With DFT-LDA, we obtain for MgTiNi2 in Fm-3m (remark: without LO-TO splitting) a highest Γ-point phonon frequency of 345 1/cm. With MGGAC, we obtain for rhombohedral Ga₂S₂Te in R3m, rhombohedral a DOS within ~0.2 eV of E_F of 0.224 states/eV per atom. Calculations on orthorhombic LaAuOS in Cmme, orthorhombic with GGA-PBEsol yield a lowest ω_opt(Γ) (< 0 if imaginary) of 38.57 1/cm. Calculations on tetragonal Ga₂Te₅ in I4/m, tetragonal (ε_[001] = -1.2%, uniaxial) with TASK yield a calculated smallest direct gap of 1.833 eV. Measurements on Ga2Te5 (I4/m) find a smallest direct gap of 1.36 eV (film, optical absorption corrected for scattering). Calculations on Y3Sc3AuSi2 in P-62m with GGA-PBEsol yield a DOS within ~0.2 eV of E_F of 1.672 states/eV per atom, a G_VRH of 31.12 GPa, an aggregate Young's modulus Y (VRH) of 82.67 GPa, an elastic tensor component C11 of 111.6 GPa, an elastic tensor component C12 of 67.68 GPa and an elastic tensor component C13 of 66.33 GPa. With GGA-PBEsol, we obtain for monoclinic BeCdHgS₃ in Cm, monoclinic a harmonic mean of the directional hole effective masses of 0.337 m₀, a G_VRH of 25.62 GPa, an aggregate Young's modulus Y (VRH) of 68.43 GPa, a Poisson's ratio ν_H in the Hill approximation of 0.336 and a longitudinal acoustic velocity (polycrystalline average) of 4.306 km s⁻¹. Calculations on trigonal ordered Ge₀.₇₅Si₀.₂₅ in P3m1, trigonal with SCAN yield a calculated E_gap of 0.24 eV. With r2SCAN+D3(BJ), we obtain for trigonal B₆Sb₅P in P31m, trigonal a formation energy per atom of 0.21 eV per atom.